Q: What does GGA-PBEsol give for stannite copper zinc germanium selenide in I-42m, #121?
A: The lattice parameter a is 5.562 Å, the unit-cell edge length c is 11.10 Å, the density is 5.620 g/cm3 and the nearest-neighbor distance averaged over all atoms is 2.389 Å.
In experiments on it, a = 5.61, c = 11.046 Å (diffraction) and the density is 5.54 g/cm³ (tetragonal stannite, calculated from X-ray cell).

Q: What does GGA-PBEsol give for Ti2CSn MAX phase in P63/mmc (+2% uniaxial strain along [0001])?
A: The lattice parameter a is 3.127 Å, the unit-cell edge length c is 13.90 Å, the density is 6.388 g/cm3, the nearest-neighbor distance averaged over all atoms is 2.335 Å, the min. Ti–1NN distance is 2.124 Å and the maximum distance from Ti to its first-shell neighbors is 2.124 Å.
As measured, unstrained Ti2CSn (211 MAX phase, P63/mmc) has a density of 6.36 g/cm³ (theoretical density from lattice parameters). As measured, unstrained Ti2CSn (P63/mmc) has a = 3.16, c = 13.68 Å.

Q: What does GGA-PBEsol give for ordered Mg0.5Zn0.5O in P-4m2, #115?
A: The lattice parameter a is 3.248 Å, the unit-cell edge length c is 4.481 Å, the density is 4.274 g/cm3, the nearest-neighbor distance averaged over all atoms is 1.970 Å, the min. Mg–1NN distance is 1.967 Å and the maximum distance from Mg to its first-shell neighbors is 1.967 Å.

Q: What does GGA-PBEsol give for cubic BaF2 in Fm-3m?
A: The lattice parameter a is 6.132 Å, the density is 5.051 g/cm3, the nearest-neighbor distance averaged over all atoms is 2.655 Å and the average distance from Ba to its 8 nearest neighbors is 2.655 Å.
In experiments on BaF2 (Fm-3m), a = 6.2 Å (cubic, 300 K) and the density is 4.88 g/cm³ (single crystal).

Q: What does GGA-PBEsol give for Cs2PdC2 in P-3m1, #164?
A: The lattice parameter a is 5.588 Å, the unit-cell edge length c is 5.245 Å, the density is 4.640 g/cm3, the nearest-neighbor distance averaged over all atoms is 2.215 Å and the average distance from Cs to its 12 nearest neighbors is 3.631 Å.
In experiments on it, a = 5.624 Å (X-ray powder diffraction).

Q: What does r²SCAN give for galena (lead sulfide)?
A: The lattice parameter a is 5.974 Å, the density is 7.455 g/cm3 and the nearest-neighbor distance averaged over all atoms is 2.987 Å.
In experiments on it, a = 5.918 Å (150 K, diffraction) and the density is 7.5 g/cm³ (300 K).

Task: estimate the GGA-PBEsol result for zinc-blende gallium arsenide.
Answer: lattice parameter a 5.660 Å, density 5.298 g/cm3, nearest-neighbor distance averaged over all atoms 2.451 Å, min. As–1NN distance 2.451 Å and maximum distance from As to its first-shell neighbors 2.451 Å
As measured, GaAs (F-43m) has a = 5.65 Å (unstrained) and a density of 5.31 g/cm³ (cubic, 298 K).

Task: estimate the GGA-PBEsol result for LuRu in Pm-3m, #221.
Answer: lattice parameter a 3.290 Å, density 12.88 g/cm3 and nearest-neighbor distance averaged over all atoms 2.849 Å
In experiments on it, a = 3.329 Å (diffraction).